Calculated properties

PBEsol+DMFT gives Ti2Al2C3 [C2/m] a maximum long-time d-shell magnetic moment in the paramagnetic phase of 0.091 μB, a largest instantaneous d-electron local moment of 1.494 μB and a m*/m_band of 1.067.
EAM (force field) predicts that fluorite-type PtAl2 [No. 225] has a volume of 16.9 Å3/atom. Experimentally, PtAl2 (Fm-3m) has a volume of 17.20 Å³/atom (diffraction).
r2SCAN gives SrSnTi2O6 [No. 146] a D_calc of 4.612 g/cc, a ⟨dNN⟩ of 2.009 Å, a length of lattice vector a of 5.212 Å, a lattice parameter c of 18.28 Å and a mean bond length between the Ti site and its 6 nearest neighbours of 1.975 Å.
r2SCAN gives ordered Al0.5In0.5S [No. 160] a volume of 20.1 Å3/atom.
BEEF-vdW gives RhSn [No. 198] a volume of 17.9 Å3/atom. In the lab, RhSn (P213) shows a volume of 16.92 Å³/atom (diffraction).
PBEsol gives PbSi7C3Ge5 [No. 160] (at 4 GPa) a calculated electronic band gap of 0.00 eV.
SCAN0 gives ramsdellite-type TiO2 (-2.4% uniaxial strain along [001]) a calculated direct band gap of 5.337 eV. Experiment gives unstrained TiO2 (anatase, I41/amd) a smallest direct gap of 3.5 eV.
PET-OMat-S (machine-learned potential) predicts that In4Al3NAs6 [No. 160] has a G_VRH of 30.56 GPa, a Hill Young's modulus EH of 78.34 GPa, a single-crystal elastic constant C11 of 102.4 GPa, a single-crystal elastic constant C12 of 38.81 GPa, a single-crystal elastic constant C13 of 33.46 GPa and a single-crystal elastic constant C33 of 123.2 GPa.